Simulation summary

AlGaAs2 (P63mc, No. 186)
functional: r²SCAN+D3(BJ)
remark: doubtful
average DOS within approximately ±0.2 eV of the Fermi level: 0.067 states/eV per atom

tetragonal CHN, under an applied pressure of 1 GPa
functional: rVV10
cell volume per atom: 11.4 Å³ per atom

CuCoTi (I4mm, No. 107)
functional: DFT-PBEsol
cell volume per atom: 12.3 Å³ per atom

CsMg2Cd2As3 (Pmmm)
functional: DFT-HSE06
remark: doubtful: it includes the strain energy of another functional's geometry
E_f: -0.57 eV/atom

NbNaS2 (P-6m2, No. 187)
functional: vdW-DF-C09
Hill shear modulus: 49.24 GPa
Young's modulus (Voigt–Reuss–Hill average): 123.8 GPa
elastic modulus C11: 171.3 GPa
elastic modulus C12: 53.32 GPa
elastic modulus C13: 39.49 GPa

ZnCo4Si3 (R3, No. 146), biaxially strained by -1.6% in the (0001) plane
functional: DFT-PBEsol
cell volume per atom: 10.7 Å³ per atom

Mg4SSe2Te (Fmm2, No. 42)
functional: DFT-PBEsol
median optical transition energy: 5.704 eV

Al4Cu3Pt (Im-3m, No. 229)
functional: MACE-MPA-0 (machine-learned potential)
remark: without LO-TO splitting
maximum zone-center phonon frequency (no LO-TO splitting): 308 cm^-1

gallium selenide (Fm-3m, No. 225)
functional: r²SCAN+D3(BJ)
E_f: -0.41 eV/atom
measured: GaSe (phase not stated): formation enthalpy = -161.2 kJ/mol

InZnRbCl6 (P312, No. 149), constrained to the CsZnInCl6 lattice
functional: SevenNet-0 (machine-learned potential)
bulk modulus B: 14 GPa

In2Sc2YN5 (C2/c, No. 15)
functional: MACE-MPA-0 (machine-learned potential)
Hill shear modulus: 107.6 GPa
Young's modulus (Voigt–Reuss–Hill average): 267.5 GPa
maximum zone-centre phonon frequency ω_max of the modelled cell: 571.4 cm^-1
ΔE vs. Imm2 order: -13.46 meV per atom
VRH Poisson's ratio: 0.243
longitudinal sound speed in the polycrystalline material: 7.142 km s⁻¹

molybdenum trichloride (Pm-3m, No. 221)
functional: DFT-PBEsol
cell volume per atom: 26.3 Å³ per atom
measured: MoCl3 (C2/c): volume = 22.32 Å³/atom (diffraction)

Al2Ga3P2Sb3 (I-4m2, No. 119)
functional: DFT-PBEsol
crystallographic density Dx: 4.559 g/cm³
average nearest-neighbor distance: 2.501 Å
length of lattice vector a: 4.146 Å
lattice constant c: 29.26 Å
average P-site bond length (4 nearest neighbors): 2.433 Å

ZnCd6S2Se5 (R3m, No. 160), biaxially strained by -3.6% in the (0001) plane
functional: DFT-r2SCAN
mh* (harmonic average over directions): 0.312 m_0
strain energy Es: 21.54 meV per atom
average of the two in-plane principal stresses (tension taken as positive): -3.478 GPa

D1a Cu4Ti
functional: SCAN
remark: doubtful: it includes the strain energy of another functional's geometry
E_f: -0.11 eV/atom
measured: Cu4Ti (Pnma): formation enthalpy = -27.65 kJ/mol (calorimetry)

NbY3O7 (Cmcm, No. 63), biaxially strained by +2.4% in the (001) plane
functional: DFT-r2SCAN
cell volume per atom: 13.5 Å³ per atom